{"compound": "urea (CH4ON2)", "experiment": "optical gap 6.18 eV (optical data)", "method": "hybrid DFT (HSE06)", "computed least direct gap [eV]": 6.65, "computed band gap with spin-orbit coupling [eV]": 6.65}
{"compound": "K2PtF6", "space_group": "P-3m1", "experiment": "volume 14.81 Å³/atom (diffraction)", "method": "DFT (r2SCAN)", "volume [Å³/atom]": 14.7}
{"compound": "Ni5Ga3Sn2", "space_group": "Cmcm", "method": "DFT (r2SCAN)", "computed band gap with spin-orbit coupling [eV]": 0.00}
{"compound": "La2Ag", "space_group": "I4/mmm", "method": "DFT (r2SCAN)", "plasma frequency [eV]": 3.90, "rms Fermi velocity [×10⁵ m/s]": 4.27, "resistivity times mean free path [×10⁻¹⁶ Ω m²]": 15.3, "lowest plasma frequency [eV]": 3.26, "highest plasma frequency [eV]": 4.18, "resistivity times mean free path along best axis [×10⁻¹⁶ Ω m²]": 13.1}